Relaxed structures from a DFT study of interstitial W in Si2CN4 (Aea2)

They can include metastable forms and reference structures, such as a clean host or a free molecule. Learned potentials proposed many of the starting structures, and made any amorphous part.

A periodic cell (C12N48Si24W), relaxed in HSE06 with forces of up to 0.12 eV/Å left:
85
Lattice="10.9346 0 0 5.4673 -6.963 -7.2743 5.4673 6.963 -7.2743" pbc="T T T"
C 11.495 -0.003 -14.356
C 16.263 0.026 -14.311
C 13.565 0.119 -12.507
N 13.728 -1.182 -12.307
C 19.158 0.053 -11.875
N 19.298 -1.14 -11.847
N 13.53 1.133 -11.764
N 19.01 1.244 -11.848
Si 7.655 -4.257 -9.691
Si 13.133 -4.141 -9.673
Si 10.375 -2.837 -9.674
Si 15.871 -2.848 -9.677
Si 11.463 2.788 -9.677
Si 16.907 2.787 -9.703
Si 14.196 4.152 -9.691
Si 8.698 4.168 -9.641
N 16.243 -1.214 -9.462
C 16.385 -0.026 -9.481
N 10.728 -1.199 -9.421
C 10.91 -0.013 -9.412
N 16.535 1.164 -9.447
N 11.079 1.175 -9.34
N 11.614 -3.793 -8.927
N 17.063 -3.845 -8.947
N 8.871 -3.251 -8.942
N 14.341 -3.16 -8.93
N 7.502 3.1 -8.949
N 12.969 3.204 -8.93
N 10.242 3.79 -8.943
N 15.71 3.769 -8.933
Si 5.927 -4.277 -7.267
Si 11.477 -4.136 -7.253
Si 8.678 -2.929 -7.269
Si 14.208 -2.782 -7.252
Si 7.632 2.672 -7.285
Si 13.15 2.876 -7.256
Si 15.923 4.122 -7.26
Si 10.37 4.151 -7.283
N 5.381 -5.883 -7.104
N 11.236 -5.836 -7.015
N 8.322 -1.288 -7.003
N 13.887 -1.125 -7.025
C 8.211 -0.101 -7.026
C 13.689 0.059 -7.012
N 8.115 1.1 -6.993
N 13.492 1.245 -6.951
N 5.824 5.646 -7.039
W 7.833 5.933 -7.008
N 10.295 5.866 -7.012
N 8.807 3.76 -6.56
N 7.464 -3.885 -6.525
N 12.96 -3.717 -6.495
N 10.201 -3.263 -6.505
N 15.697 -3.211 -6.496
N 6.124 3.031 -6.517
N 11.631 3.3 -6.504
N 14.373 3.874 -6.52
Si 7.658 -4.224 -4.836
Si 13.136 -4.093 -4.821
Si 4.942 -2.832 -4.826
Si 10.367 -2.818 -4.844
Si 5.966 2.779 -4.815
Si 11.456 2.846 -4.84
Si 8.693 4.135 -4.834
Si 14.186 4.183 -4.822
N 10.742 -1.172 -4.667
C 10.904 0.018 -4.692
N 11.052 1.21 -4.694
N 5.374 -1.213 -4.586
C 5.494 -0.023 -4.552
N 5.634 1.167 -4.466
N 6.132 -3.834 -4.077
N 11.606 -3.766 -4.088
N 8.855 -3.176 -4.093
N 3.392 -3.085 -4.058
N 7.479 3.203 -4.073
N 12.961 3.201 -4.089
N 4.768 3.791 -4.088
N 10.208 3.798 -4.098
N 2.566 1.075 -2.302
C 8.231 0.01 -2.175
N 8.041 1.192 -2.199
N 8.411 -1.175 -2.109
N 2.806 -1.238 -1.711
C 2.627 0.073 -1.546

A periodic cell (C12N48Si24W, charge -1, net moment 1 μB), relaxed in HSE06 with forces of up to 0.12 eV/Å left:
85
Lattice="10.9346 0 0 5.4673 -6.963 -7.2743 5.4673 6.963 -7.2743" pbc="T T T"
C 10.937 0.01 -14.294
C 16.392 0.025 -14.349
C 19.095 -0.057 -11.88
C 13.614 0.072 -11.895
N 18.87 1.123 -11.891
N 13.522 1.262 -11.891
N 19.319 -1.239 -11.823
N 13.686 -1.13 -11.845
N 15.732 -2.999 -11.385
Si 7.653 -4.173 -9.693
Si 13.173 -4.195 -9.678
Si 10.398 -2.868 -9.706
Si 15.868 -2.764 -9.682
Si 11.479 2.803 -9.709
Si 16.906 2.852 -9.703
Si 8.715 4.095 -9.691
Si 14.173 4.225 -9.703
N 10.803 -1.226 -9.578
C 10.943 -0.034 -9.562
N 11.101 1.157 -9.531
N 16.496 1.222 -9.483
C 16.358 0.035 -9.424
N 16.198 -1.15 -9.316
N 11.641 -3.812 -8.96
N 17.077 -3.769 -8.956
N 8.889 -3.209 -8.957
N 12.989 3.152 -8.958
N 10.242 3.752 -8.955
N 14.353 -3.173 -8.945
N 7.511 3.115 -8.932
N 15.704 3.825 -8.945
Si 6.005 -4.127 -7.275
Si 11.434 -4.118 -7.266
Si 14.178 -2.824 -7.268
Si 8.719 -2.691 -7.282
Si 13.115 2.812 -7.277
Si 10.408 4.167 -7.292
Si 15.856 4.165 -7.274
N 8.347 -1.075 -7.19
Si 7.701 2.765 -7.242
N 10.798 5.796 -7.072
N 5.649 -5.766 -7.019
N 11.035 -5.745 -7.02
N 13.799 -1.199 -7.014
C 13.619 -0.014 -7.021
N 13.452 1.174 -6.983
N 5.308 5.785 -6.952
N 8.148 1.238 -6.686
N 12.972 -3.81 -6.526
N 7.508 -3.726 -6.538
N 15.698 -3.179 -6.52
N 10.25 -3.11 -6.54
N 6.145 3.17 -6.538
N 11.608 3.196 -6.522
N 14.351 3.756 -6.519
N 8.875 3.875 -6.546
C 8.263 -0.066 -6.42
Si 7.705 -4.052 -4.866
Si 10.437 -2.65 -4.861
Si 6.024 2.801 -4.88
Si 8.747 4.266 -4.875
Si 13.096 -4.176 -4.846
Si 4.907 -2.842 -4.847
Si 11.367 2.812 -4.843
Si 14.167 4.081 -4.845
N 10.948 -1.05 -4.673
N 5.161 -1.147 -4.612
C 5.607 -0.048 -4.627
C 10.291 0.045 -4.646
W 8.439 0.991 -4.581
N 6.088 1.084 -4.595
N 10.563 1.338 -4.581
N 6.176 -3.726 -4.101
N 11.614 -3.726 -4.097
N 3.421 -3.254 -4.091
N 8.91 -3.1 -4.115
N 12.936 3.099 -4.113
N 7.589 3.159 -4.146
N 4.756 3.649 -4.099
C 8.249 -0.123 -2.793
N 8.169 1.166 -2.455
N 2.881 -1.23 -2.186
C 2.693 -0.045 -2.204
N 2.519 1.143 -2.166
N 8.297 -1.157 -2.054

A periodic cell (C12N48Si24W, charge -2), relaxed in HSE06 with forces of up to 0.21 eV/Å left:
85
Lattice="10.9346 0 0 5.4673 -6.963 -7.2743 5.4673 6.963 -7.2743" pbc="T T T"
C 10.937 0.04 -14.299
C 16.398 0.008 -14.339
N 13.558 1.232 -11.983
C 13.623 0.041 -11.938
C 19.091 -0.036 -11.86
N 18.937 1.157 -11.862
N 13.672 -1.163 -11.847
N 19.241 -1.233 -11.812
Si 7.647 -4.166 -9.695
Si 13.193 -4.214 -9.691
Si 10.404 -2.887 -9.709
Si 15.86 -2.757 -9.7
Si 11.474 2.778 -9.716
Si 16.904 2.885 -9.7
Si 8.739 4.124 -9.707
Si 14.138 4.223 -9.694
N 10.823 -1.248 -9.561
C 10.947 -0.055 -9.527
C 16.352 0.061 -9.45
N 11.091 1.136 -9.473
N 16.492 1.25 -9.482
N 16.189 -1.127 -9.381
N 11.659 -3.821 -8.956
N 17.08 -3.737 -8.96
N 8.897 -3.217 -8.951
N 14.346 -3.154 -8.959
N 10.247 3.741 -8.957
N 12.98 3.125 -8.949
N 7.506 3.163 -8.94
N 15.687 3.851 -8.939
Si 6.017 -4.092 -7.277
Si 11.458 -4.128 -7.258
Si 14.195 -2.821 -7.273
Si 8.759 -2.668 -7.282
N 8.487 -1.026 -7.264
Si 13.101 2.804 -7.265
Si 10.392 4.146 -7.293
Si 15.824 4.191 -7.257
Si 7.631 2.792 -7.246
N 10.772 5.782 -7.058
N 5.722 -5.75 -7.033
N 11.074 -5.765 -7.01
N 13.785 -1.198 -7.03
C 13.625 -0.012 -7.008
N 13.465 1.177 -6.953
N 5.238 5.826 -6.949
N 7.891 1.216 -6.753
N 12.993 -3.81 -6.522
N 7.517 -3.665 -6.535
N 15.7 -3.183 -6.534
N 10.271 -3.128 -6.521
C 8.355 0.004 -6.527
N 6.107 3.213 -6.51
N 11.582 3.167 -6.525
N 8.861 3.841 -6.548
N 14.314 3.779 -6.513
Si 7.703 -4.069 -4.873
Si 5.017 -2.729 -4.872
Si 5.976 2.741 -4.85
Si 11.308 2.736 -4.858
Si 8.735 4.226 -4.876
Si 13.156 -4.132 -4.834
Si 10.43 -2.667 -4.833
N 5.482 -1.146 -4.776
Si 14.129 4.082 -4.833
C 6.237 -0.131 -4.743
N 10.396 1.302 -4.678
N 10.847 -1.055 -4.578
W 8.165 0.866 -4.603
C 10.137 0.013 -4.533
N 5.98 1.126 -4.372
N 7.589 3.111 -4.162
N 6.174 -3.804 -4.107
N 11.648 -3.709 -4.094
N 3.473 -3.171 -4.111
N 8.91 -3.143 -4.095
N 12.898 3.067 -4.119
N 4.732 3.685 -4.102
N 10.258 3.937 -4.121
C 8.11 -0.103 -2.731
N 8.286 1.171 -2.387
C 2.707 -0.026 -2.184
N 2.929 -1.204 -2.148
N 2.483 1.152 -2.144
N 8.221 -1.172 -2.049

A periodic cell (C12N48Si24W, charge -3, net moment 1 μB), relaxed in HSE06 with forces of up to 0.19 eV/Å left:
85
Lattice="10.9346 0 0 5.4673 -6.963 -7.2743 5.4673 6.963 -7.2743" pbc="T T T"
C 10.911 0.043 -14.343
C 16.401 0.026 -14.314
N 19.24 -1.167 -11.879
C 13.578 -0.017 -11.914
C 19.113 0.031 -11.894
N 13.523 1.177 -11.937
N 18.978 1.225 -11.867
N 13.614 -1.223 -11.844
N 15.727 -3.006 -11.389
Si 13.159 -4.285 -9.698
Si 7.657 -4.153 -9.706
Si 10.416 -2.854 -9.699
Si 15.846 -2.781 -9.692
Si 11.481 2.793 -9.714
Si 16.957 2.852 -9.715
Si 8.76 4.141 -9.692
Si 14.187 4.155 -9.695
N 16.581 1.2 -9.556
C 10.925 -0.031 -9.461
C 16.357 0.027 -9.464
N 11.045 1.165 -9.459
N 10.822 -1.225 -9.432
N 16.104 -1.141 -9.343
N 11.653 -3.819 -8.955
N 17.094 -3.723 -8.952
N 14.353 -3.252 -8.951
N 8.914 -3.241 -8.954
N 7.552 3.128 -8.944
N 13.001 3.094 -8.948
N 10.276 3.776 -8.945
N 15.722 3.768 -8.94
Si 6.004 -4.085 -7.266
Si 11.465 -4.108 -7.255
Si 14.218 -2.813 -7.281
Si 8.729 -2.71 -7.288
N 8.351 -1.087 -7.311
Si 13.126 2.813 -7.254
Si 10.403 4.158 -7.274
Si 15.87 4.171 -7.279
Si 7.678 2.735 -7.239
N 5.615 -5.731 -7.054
N 13.79 -1.185 -7.124
N 11.114 -5.752 -6.989
C 13.627 -0.002 -7.037
N 5.283 5.818 -7.022
N 10.733 5.807 -7.024
N 13.445 1.179 -6.939
N 8.02 1.182 -6.699
N 7.528 -3.753 -6.531
N 12.998 -3.766 -6.521
N 10.258 -3.129 -6.529
N 15.728 -3.123 -6.517
C 8.215 -0.134 -6.464
N 6.162 3.232 -6.53
N 11.621 3.214 -6.512
N 8.884 3.811 -6.536
N 14.356 3.784 -6.516
Si 7.693 -4.112 -4.856
Si 5.91 2.744 -4.878
Si 8.716 4.166 -4.862
Si 13.183 -4.069 -4.834
Si 5.058 -2.619 -4.839
Si 10.43 -2.648 -4.848
Si 11.362 2.786 -4.839
Si 14.17 4.147 -4.841
N 5.599 -1.108 -4.665
N 10.85 -1.036 -4.652
C 6.135 0.091 -4.632
C 10.192 0.079 -4.637
W 8.218 0.778 -4.588
N 5.387 1.195 -4.616
N 10.569 1.341 -4.602
N 7.564 3.035 -4.168
N 6.168 -3.814 -4.108
N 11.668 -3.675 -4.096
N 8.928 -3.193 -4.101
N 3.492 -3.12 -4.099
N 12.937 3.159 -4.11
N 4.779 3.838 -4.112
C 8.22 -0.237 -2.772
N 8.076 1.063 -2.438
C 2.685 -0.023 -2.182
N 2.453 1.153 -2.175
N 2.898 -1.202 -2.099
N 8.332 -1.239 -1.987

A periodic cell (C12N48Si24W, charge -4), relaxed in HSE06 with forces of up to 0.14 eV/Å left:
85
Lattice="10.9346 0 0 5.4673 -6.963 -7.2743 5.4673 6.963 -7.2743" pbc="T T T"
C 11.702 -0.116 -14.311
C 13.712 -0.012 -12.488
N 18.947 1.238 -11.958
N 13.492 -1.242 -11.938
C 19.115 0.052 -11.901
N 19.275 -1.135 -11.783
N 13.611 1.089 -11.8
Si 7.639 -4.326 -9.681
Si 13.1 -4.119 -9.659
Si 15.856 -2.866 -9.692
Si 10.337 -2.786 -9.679
Si 16.892 2.797 -9.701
Si 14.21 4.165 -9.706
N 16.449 1.156 -9.565
Si 11.414 2.902 -9.646
Si 8.654 4.204 -9.603
C 16.361 -0.039 -9.533
N 16.293 -1.235 -9.445
N 10.64 -1.122 -9.431
C 10.856 0.064 -9.416
N 11.043 1.248 -9.328
N 17.034 -3.871 -8.95
N 8.836 -3.219 -8.957
N 7.488 3.004 -8.956
N 11.599 -3.697 -8.916
N 14.323 -3.131 -8.925
N 12.944 3.297 -8.928
N 15.685 3.746 -8.916
N 10.236 3.933 -8.945
N 11.796 5.964 -7.643
C 11.587 -6.824 -7.327
Si 5.955 -4.37 -7.272
Si 8.652 -2.94 -7.275
Si 14.237 -2.723 -7.251
Si 7.549 2.68 -7.255
Si 10.422 4.771 -7.341
Si 11.474 -4.067 -7.243
Si 13.055 3.006 -7.238
Si 15.936 4.156 -7.225
N 5.536 -5.979 -7.065
N 14.003 -1.027 -7.055
C 13.694 0.144 -7.053
N 8.285 -1.307 -6.999
C 8.128 -0.123 -7.015
N 7.973 1.062 -6.971
N 13.392 1.309 -7.013
N 5.846 5.571 -6.952
W 8.068 5.863 -6.964
N 11.313 -5.706 -6.938
N 7.464 -3.886 -6.514
N 12.948 -3.572 -6.481
N 15.699 -3.266 -6.506
N 10.187 -3.201 -6.515
N 5.982 2.896 -6.513
N 11.557 3.463 -6.523
N 8.615 3.721 -6.497
N 14.342 3.915 -6.51
Si 10.356 -2.793 -4.852
Si 11.394 2.927 -4.913
Si 7.698 -4.317 -4.835
Si 13.127 -4.06 -4.835
Si 4.944 -2.901 -4.825
C 10.883 0.057 -4.76
N 11.021 1.247 -4.807
Si 5.918 2.739 -4.799
Si 8.594 4.157 -4.84
Si 14.142 4.179 -4.816
N 5.351 -1.25 -4.655
N 10.729 -1.138 -4.713
C 5.429 -0.06 -4.542
N 5.524 1.13 -4.391
N 6.161 -3.853 -4.074
N 11.602 -3.731 -4.09
N 8.862 -3.187 -4.099
N 7.44 3.091 -4.059
N 12.914 3.189 -4.09
N 4.724 3.777 -4.075
N 10.147 3.782 -4.088
N 3.416 -3.162 -4.044
N 8.575 -1.103 -2.313
C 8.283 0.052 -2.197
N 2.536 1.062 -2.183
N 8.004 1.216 -2.065
N 2.522 -1.283 -1.998
C 2.703 -0.032 -1.496

A periodic cell (C12N48Si24W, charge +6), relaxed in HSE06 with forces of up to 0.13 eV/Å left:
85
Lattice="10.9346 0 0 5.4673 -6.963 -7.2743 5.4673 6.963 -7.2743" pbc="T T T"
C 10.959 0.033 -14.291
C 16.202 -0.141 -14.01
N 19.357 -1.222 -11.782
N 13.712 -1.065 -11.782
C 19.189 -0.031 -11.795
C 13.593 0.158 -11.838
N 19.003 1.153 -11.752
N 13.488 1.33 -11.845
N 16.22 -1.173 -9.831
Si 7.633 -4.177 -9.692
Si 10.406 -2.877 -9.694
Si 15.838 -2.793 -9.701
Si 11.485 2.766 -9.726
Si 16.916 2.788 -9.69
Si 14.23 4.147 -9.697
Si 8.732 4.172 -9.704
Si 13.137 -4.062 -9.611
C 16.385 0.002 -9.601
N 10.876 -1.275 -9.481
C 11.013 -0.075 -9.516
N 11.156 1.121 -9.498
N 16.553 1.166 -9.368
N 17.046 -3.761 -8.971
N 8.879 -3.212 -8.962
N 7.534 3.138 -8.966
N 12.99 3.225 -8.968
N 10.257 3.757 -8.956
N 15.736 3.827 -8.959
N 11.594 -3.961 -8.925
N 14.337 -3.128 -8.909
Si 5.948 -4.115 -7.279
Si 8.745 -2.885 -7.311
Si 13.225 2.781 -7.312
Si 7.613 2.85 -7.327
Si 10.449 3.985 -7.318
Si 15.872 4.216 -7.279
Si 11.469 -4.256 -7.233
Si 14.145 -2.806 -7.211
N 8.49 -1.111 -7.105
N 11.053 -6.002 -6.959
N 5.615 -5.739 -7.011
C 13.627 -0.031 -7
N 13.564 1.168 -7.017
N 5.377 5.798 -6.98
N 13.668 -1.227 -6.907
C 8.335 0.03 -6.94
N 8.283 1.28 -6.666
N 6.132 3.15 -6.556
N 11.681 3.125 -6.553
N 12.981 -3.915 -6.519
N 7.464 -3.672 -6.531
N 10.233 -3.282 -6.523
N 15.685 -3.128 -6.521
N 14.369 3.806 -6.535
N 10.365 5.617 -6.49
N 8.922 3.59 -6.388
Si 9.291 4.885 -5.238
Si 7.635 -4.002 -4.86
Si 10.429 -2.901 -4.861
Si 4.903 -2.788 -4.857
Si 5.932 2.779 -4.904
Si 11.529 2.817 -4.891
Si 14.199 4.137 -4.858
Si 13.17 -4.207 -4.816
N 10.818 -1.149 -4.757
W 8.656 1.975 -4.788
N 5.336 -1.09 -4.652
C 5.83 -0.027 -4.712
C 10.793 0.014 -4.739
N 6.386 1.101 -4.717
N 10.609 1.279 -4.685
N 10.115 3.674 -4.188
N 11.631 -3.808 -4.09
N 6.147 -3.685 -4.089
N 3.4 -3.124 -4.106
N 8.89 -3.045 -4.121
N 12.967 3.135 -4.109
N 7.489 3.204 -4.07
N 4.742 3.618 -4.077
N 8.424 1.319 -2.812
C 8.481 0.099 -2.457
N 8.494 -1.047 -2.23
N 2.475 1.148 -2.207
C 2.706 -0.024 -2.135
N 2.937 -1.2 -2.006

A periodic cell (C12N48Si24W, charge +5, net moment 1 μB), relaxed in HSE06 with forces of up to 0.41 eV/Å left:
85
Lattice="10.9346 0 0 5.4673 -6.963 -7.2743 5.4673 6.963 -7.2743" pbc="T T T"
C 10.967 0.045 -14.303
C 16.256 -0.109 -14.051
C 13.641 0.167 -11.864
N 13.518 1.335 -11.863
N 19.17 -1.246 -11.833
N 13.774 -1.057 -11.82
C 19.073 -0.048 -11.843
N 18.918 1.135 -11.802
Si 7.682 -4.188 -9.674
Si 10.426 -2.825 -9.682
Si 15.849 -2.823 -9.694
N 16.154 -1.184 -9.709
Si 11.514 2.774 -9.74
Si 16.941 2.779 -9.683
Si 8.744 4.139 -9.708
Si 14.246 4.148 -9.703
Si 13.12 -4.186 -9.641
C 16.375 -0.011 -9.543
N 11.159 1.145 -9.473
C 11.02 -0.048 -9.436
N 16.59 1.153 -9.365
N 10.881 -1.241 -9.33
N 17.077 -3.774 -8.981
N 8.897 -3.183 -8.958
N 14.337 -3.225 -8.955
N 13.02 3.203 -8.974
N 10.292 3.774 -8.97
N 15.752 3.804 -8.963
N 11.591 -3.953 -8.939
N 7.561 3.101 -8.945
Si 11.467 -4.212 -7.25
Si 5.973 -4.111 -7.283
Si 8.759 -2.85 -7.306
Si 14.158 -2.846 -7.261
Si 7.63 2.836 -7.292
Si 13.271 2.763 -7.322
Si 10.518 4 -7.341
Si 15.895 4.217 -7.295
N 8.506 -1.092 -7.073
C 13.646 -0.054 -7.066
N 11.064 -5.959 -6.988
N 5.686 -5.736 -6.989
N 13.678 -1.251 -7.04
N 13.585 1.147 -7.028
N 5.319 5.822 -7.02
C 8.327 0.035 -6.85
N 11.736 3.133 -6.557
N 12.977 -3.904 -6.529
N 7.481 -3.651 -6.537
N 10.245 -3.252 -6.52
N 15.685 -3.152 -6.54
N 8.215 1.271 -6.541
N 6.168 3.213 -6.548
N 14.411 3.78 -6.529
N 10.452 5.641 -6.532
N 8.989 3.63 -6.415
Si 9.398 4.94 -5.274
Si 7.65 -3.989 -4.868
Si 10.443 -2.881 -4.853
Si 4.896 -2.807 -4.86
Si 5.847 2.805 -4.914
Si 11.636 2.79 -4.894
Si 14.221 4.162 -4.858
Si 13.154 -4.208 -4.83
W 8.865 2.202 -4.837
N 10.862 -1.159 -4.73
C 5.351 0.008 -4.654
C 10.882 0.007 -4.709
N 5.54 1.197 -4.696
N 10.758 1.266 -4.653
N 5.176 -1.17 -4.565
N 10.234 3.74 -4.216
N 11.634 -3.81 -4.084
N 6.154 -3.725 -4.109
N 3.409 -3.212 -4.093
N 8.905 -3.049 -4.125
N 7.429 3.051 -4.097
N 13.064 3.082 -4.101
N 4.798 3.838 -4.09
N 8.386 1.235 -2.839
C 8.444 0.037 -2.483
N 8.486 -1.101 -2.198
N 2.905 -1.228 -2.052
C 2.726 -0.039 -2.123
N 2.541 1.146 -2.127

A periodic cell (C12N48Si24W, charge +2), relaxed in HSE06 with forces of up to 0.30 eV/Å left:
85
Lattice="10.9346 0 0 5.4673 -6.963 -7.2743 5.4673 6.963 -7.2743" pbc="T T T"
C 11.354 -0.014 -14.382
C 16.179 0.072 -14.308
C 13.501 0.035 -12.37
N 13.66 -1.266 -12.183
N 19.339 -1.097 -11.865
C 19.182 0.093 -11.893
N 19.029 1.283 -11.88
N 13.463 1.096 -11.719
Si 7.651 -4.119 -9.742
Si 10.395 -2.805 -9.679
Si 15.867 -2.819 -9.685
Si 11.456 2.8 -9.672
Si 16.912 2.792 -9.716
Si 8.702 4.135 -9.659
Si 14.193 4.148 -9.698
Si 13.137 -4.164 -9.645
N 16.295 -1.211 -9.461
C 16.408 -0.017 -9.487
N 16.536 1.174 -9.462
N 10.713 -1.173 -9.393
C 10.882 0.015 -9.384
N 11.032 1.206 -9.314
N 17.078 -3.827 -8.956
N 11.616 -3.776 -8.928
N 8.888 -3.261 -8.937
N 14.345 -3.142 -8.939
N 7.504 3.118 -8.937
N 12.965 3.209 -8.935
N 10.243 3.84 -8.944
N 15.716 3.774 -8.941
Si 5.955 -4.162 -7.273
Si 11.478 -4.092 -7.256
Si 8.683 -2.911 -7.262
Si 14.202 -2.738 -7.266
Si 7.64 2.66 -7.282
Si 13.152 2.899 -7.263
Si 15.928 4.082 -7.276
Si 10.373 4.189 -7.282
N 5.468 -5.839 -7.129
N 11.177 -5.809 -7.011
N 8.248 -1.291 -7.021
N 13.924 -1.085 -7.023
C 8.198 -0.099 -7.021
C 13.693 0.093 -7.004
N 8.157 1.107 -6.968
N 5.882 5.656 -7.049
N 10.144 5.923 -7.016
N 13.467 1.274 -6.927
W 7.878 5.878 -6.862
N 7.482 -3.909 -6.521
N 12.963 -3.685 -6.507
N 10.201 -3.233 -6.507
N 15.691 -3.201 -6.5
N 6.141 3.045 -6.504
N 11.639 3.36 -6.511
N 8.807 3.789 -6.547
N 14.389 3.9 -6.534
Si 11.471 2.861 -4.864
Si 7.652 -4.237 -4.817
Si 13.134 -4.062 -4.835
Si 4.953 -2.818 -4.824
Si 10.365 -2.799 -4.843
Si 5.957 2.765 -4.8
Si 8.696 4.046 -4.791
Si 14.219 4.236 -4.844
N 10.713 -1.147 -4.661
C 10.911 0.037 -4.699
N 11.111 1.223 -4.696
N 5.409 -1.209 -4.606
C 5.472 -0.016 -4.556
N 5.531 1.179 -4.442
N 6.125 -3.843 -4.081
N 11.614 -3.735 -4.092
N 8.862 -3.209 -4.095
N 3.395 -3.056 -4.07
N 7.491 3.11 -4.061
N 12.977 3.256 -4.119
N 4.788 3.826 -4.094
N 10.221 3.781 -4.092
N 2.533 1.128 -2.394
N 8.416 -1.178 -2.135
C 2.65 -0.015 -2.133
C 8.233 0.006 -2.132
N 8.056 1.191 -2.063
N 2.746 -1.21 -1.77

A periodic cell (C12N48Si24W, charge -2, net moment 2 μB), relaxed in HSE06:
85
Lattice="10.9346 0 0 5.4673 -6.963 -7.2743 5.4673 6.963 -7.2743" pbc="T T T"
C 10.92 0.035 -14.317
C 16.403 0.02 -14.332
N 13.649 -1.182 -11.851
C 13.618 0.023 -11.919
C 19.09 -0.01 -11.878
N 13.572 1.216 -11.939
N 18.927 1.181 -11.864
N 19.244 -1.205 -11.848
N 15.734 -2.998 -11.387
Si 7.654 -4.168 -9.703
Si 13.159 -4.23 -9.685
Si 10.402 -2.859 -9.703
Si 15.863 -2.77 -9.688
Si 11.487 2.787 -9.706
Si 16.94 2.862 -9.712
Si 8.753 4.122 -9.702
Si 14.186 4.185 -9.691
N 10.802 -1.226 -9.489
C 10.932 -0.034 -9.484
N 16.542 1.219 -9.527
C 16.355 0.039 -9.45
N 11.079 1.157 -9.45
N 16.142 -1.138 -9.336
N 11.644 -3.807 -8.953
N 17.091 -3.74 -8.952
N 8.9 -3.231 -8.955
N 10.269 3.767 -8.954
N 14.361 -3.225 -8.949
N 7.543 3.126 -8.944
N 13.003 3.118 -8.95
N 15.721 3.802 -8.94
Si 6.008 -4.098 -7.268
Si 11.455 -4.115 -7.258
Si 14.204 -2.825 -7.274
Si 8.731 -2.704 -7.288
N 8.366 -1.079 -7.286
Si 13.123 2.804 -7.261
Si 10.416 4.155 -7.285
Si 15.856 4.179 -7.272
Si 7.682 2.77 -7.246
N 13.787 -1.199 -7.082
N 11.075 -5.752 -7.011
N 5.659 -5.746 -7.046
C 13.63 -0.013 -7.028
N 5.259 5.816 -6.978
N 10.779 5.794 -7.042
N 13.465 1.173 -6.949
N 8.027 1.206 -6.703
N 12.991 -3.792 -6.519
N 7.522 -3.728 -6.533
N 15.714 -3.157 -6.518
N 10.259 -3.12 -6.532
C 8.213 -0.093 -6.498
N 6.159 3.232 -6.534
N 11.611 3.184 -6.515
N 8.89 3.834 -6.542
N 14.348 3.771 -6.516
Si 7.707 -4.092 -4.862
Si 10.425 -2.643 -4.853
Si 5.968 2.79 -4.88
Si 8.737 4.212 -4.87
Si 13.154 -4.112 -4.833
Si 5.023 -2.719 -4.843
Si 11.344 2.783 -4.84
Si 14.157 4.114 -4.842
N 5.458 -1.143 -4.666
N 10.839 -1.023 -4.667
C 10.169 0.072 -4.651
C 6.113 -0.056 -4.64
W 8.183 0.849 -4.585
N 5.707 1.184 -4.585
N 10.461 1.351 -4.609
N 6.179 -3.82 -4.102
N 11.65 -3.676 -4.097
N 3.48 -3.173 -4.104
N 8.918 -3.149 -4.099
N 7.579 3.108 -4.149
N 12.929 3.109 -4.117
N 4.763 3.769 -4.108
C 8.209 -0.182 -2.741
N 8.066 1.106 -2.452
C 2.694 -0.034 -2.189
N 2.477 1.145 -2.167
N 2.902 -1.215 -2.134
N 8.329 -1.202 -1.995

A periodic cell (C12N48Si24W, charge +5, net moment 1 μB), relaxed in DD-RSH-CAM with forces of up to 0.26 eV/Å left:
85
Lattice="10.9346 0 0 5.4673 -6.963 -7.2743 5.4673 6.963 -7.2743" pbc="T T T"
C 10.979 0.025 -14.332
C 16.259 -0.106 -14.054
N 19.256 -1.219 -11.867
C 19.088 -0.039 -11.876
C 13.657 0.189 -11.878
N 13.487 1.341 -11.881
N 13.831 -1.021 -11.83
N 18.872 1.129 -11.848
Si 7.681 -4.181 -9.669
Si 10.42 -2.832 -9.677
Si 15.854 -2.819 -9.678
N 16.158 -1.184 -9.68
Si 11.51 2.772 -9.728
Si 16.939 2.785 -9.676
Si 8.743 4.14 -9.7
Si 14.24 4.141 -9.691
Si 13.117 -4.199 -9.622
C 16.389 -0.015 -9.55
C 11.01 -0.048 -9.473
N 11.175 1.136 -9.495
N 10.847 -1.232 -9.391
N 16.618 1.144 -9.414
N 17.084 -3.767 -8.967
N 13.007 3.212 -8.956
N 11.598 -3.925 -8.912
N 8.902 -3.195 -8.933
N 14.341 -3.24 -8.947
N 7.544 3.14 -8.92
N 10.278 3.748 -8.95
N 15.734 3.776 -8.945
Si 5.976 -4.131 -7.277
Si 14.163 -2.854 -7.257
Si 8.748 -2.84 -7.288
Si 13.262 2.757 -7.313
Si 7.631 2.851 -7.276
Si 10.523 4.001 -7.333
Si 15.889 4.201 -7.285
Si 11.457 -4.197 -7.232
N 13.754 -1.241 -7.059
N 8.496 -1.073 -7.056
C 13.66 -0.056 -7.082
N 11.057 -5.961 -6.975
N 5.729 -5.769 -7.029
N 13.543 1.133 -7.049
N 5.303 5.813 -7.048
C 8.334 0.05 -6.843
N 12.958 -3.871 -6.511
N 7.47 -3.642 -6.522
N 10.231 -3.247 -6.502
N 15.671 -3.212 -6.522
N 8.233 1.286 -6.544
N 11.739 3.147 -6.54
N 6.172 3.217 -6.525
N 14.416 3.749 -6.511
N 10.459 5.643 -6.541
N 8.995 3.641 -6.401
Si 9.42 4.954 -5.276
Si 7.642 -3.981 -4.858
Si 4.886 -2.831 -4.855
Si 5.841 2.771 -4.906
Si 11.629 2.801 -4.883
Si 14.228 4.161 -4.851
Si 13.142 -4.203 -4.82
Si 10.432 -2.866 -4.839
W 8.862 2.228 -4.835
N 10.815 -1.132 -4.723
C 5.347 -0.021 -4.69
C 10.857 0.024 -4.702
N 5.584 1.153 -4.721
N 10.751 1.281 -4.65
N 5.131 -1.181 -4.623
N 10.23 3.749 -4.205
N 11.635 -3.776 -4.068
N 6.157 -3.705 -4.088
N 3.416 -3.244 -4.073
N 8.908 -3.077 -4.105
N 7.417 3.019 -4.077
N 13.042 3.131 -4.085
N 4.782 3.78 -4.072
N 8.383 1.23 -2.808
C 8.443 0.031 -2.483
N 8.498 -1.105 -2.232
C 2.738 -0.031 -2.165
N 2.529 1.143 -2.181
N 2.946 -1.208 -2.095
